Nitrogen on the oxygen site (NO) in zinc-blende CuO (N doping level: 12.5%) was studied in r2SCAN meta-GGA, where its density of states within about 0.4 eV of the Fermi level equals 0.969 states/eV per atom.

an ordered Ga0.5Al0.5(100) slab [Aem2] (13.7 Å thick) was studied in GGA-PBE, where its work function equals 4.14 eV.

Within optB86b-vdW, a freestanding sheet of alpha-SnSe [Pnma] (3 ML) is found to have a cleavage energy of 0.55 J/m².

The (110) surface of WNi [P4/mmm] (7.5 Å film) was studied in DFT-LDA, where its work function equals 4.70 eV.

Within PET-OMAD-S (machine-learned potential), a neutral native strontium interstitial (Sr_i) in SrPd2Ge2 [I4/mmm] (25 atoms per supercell, pure elements as reference) is found to have a formation energy of 3.31 eV.

Within EAM (force field), a B33 ZrNi(110) slab [Cmcm] (6.3 Å thick) is found to have a surface energy of 2.36 J/m².

Within DFT-LDA, a RhGe(001) slab [Pnma] (13.0 Å thick) is found to have a work function of 4.63 eV.

Within DFT-LDA, TiCl4 [P2/c] is found to have a volume of 22.3 Å³ per atom. Experimentally, TiCl4 (P21/c) has a volume of 29.62 Å³/atom (150 K, diffraction).

a TaVO5(100) slab [Pmn2_1] (9.4 Å thick) was studied in GGA-PBE, where its electron affinity equals 4.93 eV.

a Be2GaTi3(10-10) slab [P-3m1] (3.7 Å thick) was studied in GGA-PBE (remark: doubtful: it includes the strain energy of another functional's geometry), where its surface energy equals 2.26 J/m².

A sheet of BiSb3Se2TeS3 was studied in GGA-PBEsol (remark: doubtful), where its electron affinity equals 4.61 eV.

Within SevenNet-l3i5 (machine-learned potential), a TiSiN2O(010) slab [Cc] (5.8 Å thick) is found to have a surface energy of 1.45 J/m².

Within GGA-PBE, the (001) surface of HfZrN2 [Pmmn] (16.5 Å film) is found to have a mean distance to the nearest neighbour of 2.259 Å, a distance between the film's outermost nuclei of 15.15 Å and a shortest distance between two atoms of 2.211 Å.

a TaNbCN(11-20) slab [R3m] (4.7 Å thick) was studied in GGA-PBE (remark: doubtful: it includes the strain energy of another functional's geometry), where its surface energy equals 2.86 J/m².

CdZnSeS [I2_12_12_1] was studied in PW91 (remark: doubtful: it includes the strain energy of another functional's geometry), where its formation energy equals -0.69 eV per atom.

Within GGA-PBE, neutral interstitial nitrogen (N_i) in TaSi2 [P3_212] (supercell of 27 atoms, under silicon-rich conditions) (remark: doubtful) is found to have a formation energy of 1.89 eV.

Within HSE06@PBE, an ordered In0.5Al0.5N(11-20) slab [R3m] (8.3 Å thick) is found to have an ionization potential of 5.96 eV.

Within GGA-PBEsol, oxygen on the carbon site (OC) in WC [Immm] (-1.5% biaxial strain in the (110) plane, 1/16 doping) is found to have a density of states within about 0.4 eV of the Fermi level of 0.508 states/eV per atom.

Within GGA-PBEsol, a neutral Ta vacancy in TaSiC2 [R3m] (28-atom cell, from the pure elements) is found to have a formation energy of 3.79 eV.

MnFe2Co2 [C2/m] was studied in MEAM (force field) (remark: doubtful: it relaxed to a cell whose proportions differ from the given one's by over 8%), where its volume equals 11.5 Å³ per atom.

Within SevenNet-0 (machine-learned potential), ordered Sn0.5Ge0.5F2 [C222_1] is found to have a volume of 18.1 Å³ per atom.

Arsenic on the tellurium site (AsTe) in Cd5S3SeTe [R3m] (substituted fraction x = 1/4) was studied in GGA-PBEsol (remark: doubtful: the moment doesn't fit the electron count, so bands are partly filled on this k-mesh), where its calculated gap between filled and empty levels equals 0.000 eV.

Within rVV10, a sheet of InSbSe3 [R3m] (1 layer) (remark: doubtful) is found to have an ionization potential of 5.57 eV.

Within PBEsol+D3, a neutral O vacancy (site 2 of 2) in GeSiO4 [C2221] (24-atom cell, from the pure elements) (remark: doubtful: it includes the strain energy of another functional's geometry) is found to have a formation energy of 3.99 eV.